## monoclinic Sc3Ag3Te2Se4 (C2/m, No. 12), strained +3.38% in shear between [001] and [010]
PET-OMat-S (machine-learned potential) results
E(ε) − E(0): 0.756 meV/atom
σ_shear: 0.280 GPa

## Bi4S3Te3 (Cm)
r2SCAN+D4 results
hole eff. mass (directional harmonic avg.): 1.619 mₑ

## HfCr2In (P4/mmm)
GGA-PBEsol results
remark: not the ground state
mean atomic volume: 16.3 Å^3/atom

## rhombohedral W2Ti3C5 (R-3m, No. 166)
r²SCAN results
length of lattice vector a: 3.066 angstrom
cell length c: 37.80 angstrom
theoretical density: 9.251 g/cc
mean nearest-neighbour (NN) spacing: 2.165 angstrom

## cubic Fe2MnPd (Fm-3m, No. 225)
GGA-PBEsol results
mean magnitude of the group velocity on the Fermi surface: 1.816 10⁵ m/s
largest atomic spin magnetic moment: 2.683 μ_B

## rhombohedral Ti3MoC3N (R3m, No. 160)
BLYP results
remark: doubtful: it includes the strain energy of another functional's geometry
E_f: -1.01 eV atom⁻¹

## monoclinic AgScS2O8 (C2/m, No. 12)
r²SCAN results
remark: doubtful
effective mass of electrons: 2.36 mₑ

## orthorhombic La2RuFeSi4 (Amm2, No. 38)
r²SCAN results
length of lattice vector a: 4.105 angstrom
b: 4.245 angstrom
cell length c: 17.10 angstrom
theoretical density: 6.096 g/cc
mean nearest-neighbour (NN) spacing: 2.552 angstrom

## CaSnN2 (Pmmn)
r²SCAN results
theoretical density: 5.061 g/cc
mean nearest-neighbour (NN) spacing: 2.118 angstrom
length of lattice vector a: 3.586 angstrom
b: 4.129 angstrom
cell length c: 8.278 angstrom
average distance from the Sn site to its 5 nearest neighbors: 2.133 angstrom

## BaSb4O6 (P4/mmm)
WC results
E_f: -1.29 eV atom⁻¹

## hexagonal NaSnAs (P6_3mc, No. 186)
PET-MAD-S 1.6 (machine-learned potential) results
mean atomic volume: 26.9 Å^3/atom

## tetragonal HfZr2Ag (P4/mmm, No. 123), -1% (110) biaxial strain
PET-MAD-S 1.6 (machine-learned potential) results
mean atomic volume: 21.5 Å^3/atom

## monoclinic NiPtTe10 (C2/m, No. 12), -2% (001) biaxial strain
HSE results
near-Fermi-level density of states (DOS, window half-width ≈ 0.4 eV): 0.288 states/eV per atom

## orthorhombic PdNiCuSn (Pmmm, No. 47), strained +1.2% in shear between [001] and [010]
LDA results
lowest zone-centre optic mode frequency (negative when imaginary): 115.9 1/cm

## rhombohedral Cd2InSbO6 (R3, No. 146)
HSE results
calculated band gap Eg: 2.40 eV

## tetragonal Ga4AlP5 (I-4m2, No. 119), under an applied pressure of 1.5 GPa
r²SCAN results
dilatation ΔV/V: -1.628 %

## FeRh3Al2 (P4/mmm), -1.6% biaxial strain in the (001) plane
rSCAN results
near-Fermi-level density of states (DOS, window half-width ≈ 0.2 eV): 0.364 states/eV per atom
spin polarization around the Fermi energy: -33.16 %
largest atomic spin magnetic moment: 3.503 μ_B

## CaGdPTe (R3m)
HSE06+SOC results
largest atomic spin magnetic moment: 6.841 μ_B
largest single-atom μ_orb (magnitude): 0.008 μ_B

## rhombohedral LiCdSeH (R-3m, No. 166), in the LiZnSeH lattice
PBEsol0 results
calculated min. direct gap: 3.844 eV

## tetragonal SmRuGe (P4/nmm, No. 129)
HSE results
calculated band gap Eg: 0.00 eV

## Ca2CoRh3 (R-3m)
AM05 results
near-Fermi-level density of states (DOS, window half-width ≈ 0.2 eV): 1.101 states/eV per atom
spin polarization around the Fermi energy: -37.08 %
largest atomic spin magnetic moment: 1.355 μ_B

## tetragonal Cs2CrClBr5 (I4mm, No. 107), -1.2% (001) biaxial strain
r²SCAN results
near-Fermi-level density of states (DOS, window half-width ≈ 0.2 eV): 0.729 states/eV per atom
spin polarization around the Fermi energy: 59.05 %
largest atomic spin magnetic moment: 2.840 μ_B
E(ε) − E(0): 0.349 meV/atom
half-trace of the in-plane stress tensor (compression negative): -0.270 GPa

## orthorhombic chromium monoboride (Cmcm, No. 63), strained +4.5% in shear between [001] and [010]
PBEsol+DMFT results
calculated band gap Eg: 0.00 eV
experiment: unstrained CrB (orthorhombic, Bf type, Cmcm): band gap = 0 eV (metallic, no gap)

## B2 CoGa (Pm-3m, No. 221), -1.5% (111) biaxial strain
OFR2 results
mean atomic volume: 11.1 Å^3/atom
experiment: unstrained CoGa (Pm-3m): volume = 11.92 Å³/atom (diffraction)